First-principles data

Q: What does PBE+D3(BJ) give for WSSe in P3m1 (uniaxial strain ε = -1.5% along [11-20])?
A: The hole effective mass (harmonic mean over directions) is 0.748 m0.

Task: estimate the PBE result for Mg2HfGeO6 in R3 (remark: doubtful).
Answer: hole effective mass (harmonic mean over directions) 4.393 m0

Task: estimate the PBE result for VSn2 in P6422.
Answer: net magnetic moment μ 0.2 μB per atom

Q: What does PBE give for Hg2Pb in Fd-3m?
A: The V/N is 28 A^3/atom.

Task: estimate the PET-OMAD-S (machine-learned potential) result for L12 Pt3Sn (-0.75% (110) biaxial strain).
Answer: softest optical mode frequency at q = 0 (negative if unstable) 87.80 cm⁻¹

Q: What does PBE give for B1 PbS?
A: The bulk modulus K is 53 GPa.
Experiment gives it a bulk modulus of 62.2 GPa (300 K).

Q: What does PBEsol give for ordered Ta0.5Nb0.5Co2 in P-6m2 (-1% (0001) biaxial strain)?
A: The a-axis lattice constant is 4.650 Å, the unit-cell edge length c is 7.714 Å, the mass density is 11.72 g/cm3, the mean distance to the closest neighbouring atom is 2.456 Å, the minimum first-shell distance around Ta is 2.723 Å and the first-shell Ta bond distance (max.) is 2.874 Å.

Task: estimate the r2SCAN+rVV10 result for SnGe4Si in C2.
Answer: computed Eg 0.6 eV

Q: What does PET-OMat-S (machine-learned potential) give for HfV5N6 in P-6m2?
A: The bulk modulus K is 308 GPa.

Task: estimate the PBE+D3(BJ) result for ordered MoS0.5Se1.5 in P-3m1.
Answer: Hill shear modulus 42.12 GPa, isotropic Young's modulus in the Voigt–Reuss–Hill (VRH) scheme 101.3 GPa, second-order elastic constant C11 196.1 GPa, second-order elastic constant C12 43.74 GPa and second-order elastic constant C13 12.50 GPa

Q: What does rev-vdW-DF2 give for In4C2Ge in R3m?
A: The heat of formation is 0.8 eV/atom.

Q: What does PBEsol give for a 2D form of Hf2VSe6 (biaxial in-plane strain ε = +1.2%)?
A: The mean distance to the closest neighbouring atom is 2.578 Å, the thickness t measured between outermost atomic centres is 3.193 Å, the minimum first-shell distance around Hf is 2.619 Å and the first-shell Hf bond distance (max.) is 2.686 Å.

Q: What does PET-OMAD-S+D3(BJ) (machine-learned potential) give for HfSiO4 in I41md?
A: The V/N is 10 A^3/atom.
In experiments on HfSiO4 (I41/amd), the volume is 10.73 Å³/atom (diffraction).

Task: estimate the rev-vdW-DF2 result for Ga2B4N3P3 in P3m1.
Answer: heat of formation 0.2 eV/atom

Task: estimate the LDA result for Hf2BO in R-3m.
Answer: heat of formation -1.9 eV/atom

Task: estimate the PBE result for Mn5FeSn2 in Amm2 (+2.4% (010) biaxial strain).
Answer: first-shell Fe bond distance (max.) 3.078 Å and out-of-plane strain ε⊥ for the (010) orientation -1.560 %